Computed values

CMoTi [P3m1, trigonal]
functional: SevenNet-0 (machine-learned potential)
volume per atom: 13 Å³ per atom

Ag3Au2In3 [Pmm2, orthorhombic]
functional: MACE-MPA-0 (machine-learned potential)
volume per atom: 20 Å³ per atom

In5PAs4 [R3m]
functional: LDA
volume per atom: 27 Å³ per atom

Ge3Si7 [Cm], -1.2% uniaxial strain along [100]
functional: PET-OMAD-S (machine-learned potential)
volume per atom: 21 Å³ per atom

geikielite (MgTiO3) [R-3]
functional: PET-MAD-S 1.6+D3(BJ) (machine-learned potential)
volume per atom: 10 Å³ per atom
observed: volume 10.25 Å³/atom (diffraction)

BaNbSb2 [I4/mmm, tetragonal]
functional: SevenNet-l3i5 (machine-learned potential)
volume per atom: 31 Å³ per atom

La2NiO6Sn [P4/mmm, tetragonal], at a pressure of 6 GPa
functional: PET-OMat-S (machine-learned potential)
volume per atom: 13 Å³ per atom

ordered PbS0.5Se0.5 [C2/m, monoclinic]
functional: r2SCAN
volume per atom: 28 Å³ per atom